First-principles data

When Li₂GeTeO₆ (space group R3) ((0001)-plane biaxial strain: -1%) is calculated with DFT-PBE, the length of lattice vector a is 5.010 Å, the lattice parameter c is 13.32 Å, the theoretical density is 5.334 g cm⁻³, the average nearest-neighbor distance is 1.920 Å, the shortest Li nearest-neighbour distance is 1.954 Å and the maximum first-shell bond length around lithium is 2.189 Å. When unstrained Li2GeTeO6 (R3) is measured, a = 4.996, c = 14.335 Å (single crystal, 273 K, single-crystal X-ray diffraction).
We ran DFT-PBEsol on Ti₂SiGe (space group Pmma) and found that its length of lattice vector a is 6.466 Å, its cell length b is 3.490 Å, its lattice parameter c is 6.004 Å, its theoretical density is 4.815 g cm⁻³, its average nearest-neighbor distance is 2.577 Å and its shortest Ge nearest-neighbour distance is 2.578 Å.